formula  symmetry  system  theory  Debye temperature Θ_D from the average sound velocity [K]  expt.
rock-salt SnS  Fm-3m  -  PBEsol  289.7  SnS (Pnma): Debye temperature = 198 K (from elastic constants, ultrasonic pulse echo)
Pb1 Tl1  R-3m, #166  -  PBEsol  87.17  -
Pb3 Sn1 Te4  Cmmm, #65  -  r2SCAN  192.6  -
InAlP2  P3m1  -  PBE  371.2  -
Al3 P2 Sb1  P3m1, #156  -  r2SCAN  430.8  -
orthorhombic indium(II) sulfide  -  starting from orthorhombic Pnnm  PBEsol  229.2  -
CuAu-ordered GaP0.5As0.5  -  -  PBEsol  377.4  -
TlTcO4  I41/a  -  LDA  182.0  -
C1 S1 Ta2  R-3m, #166  -  PBE  390.0  -
Ag2 Al1 Ga1 Se4  I-4, #82  -  PBEsol  213.8  -
In6P5As  C222  -  GFN1-xTB (tight binding)  248.8  -
Al1 As1 Ga1 N1  Pmm2, #25  in the GaAlNP lattice  PBE  418.6  -
ordered In0.875Al0.125N  Cm, #8  -  MACE-MPA-0+D3(BJ) (machine-learned potential)  396.7  -
Bi1 Ga1 O3  P63/mmc, #194  -  PBE  332.2  -
In2Ga3N5  C2  -  SevenNet-l3i5 (machine-learned potential)  464.5  -
ordered AlP0.5As0.5  C2, #5  -  PET-MAD-S 1.6 (machine-learned potential)  446.6  -
hcp nickel  P63/mmc, #194  -  EAM (force field)  417.9  Ni (face-centered cubic, Fm-3m): Debye temperature = 450 K (calorimetric, low-temperature specific heat)
TaWC2  P4/mmm  -  PBEsol  567.7  -
GaN (gallium mononitride)  -  -  LDA  627.1  Debye temperature = 600 K (298 K)
Ba1 Na2 S2  P-3m1, #164  -  PBE  286.9  -
Ga1 In2 N3  Cm, #8  -  MACE-MPA-0 (machine-learned potential)  419.1  -
BaH2 (barium dihydride)  Pnma, #62  -  PBEsol  249.1  -
ordered Sc0.75In0.25N  Pm-3m, #221  -  PBE  712.2  -
Al1 N6 Sc5  P31m, #157  -  PBE  621.5  -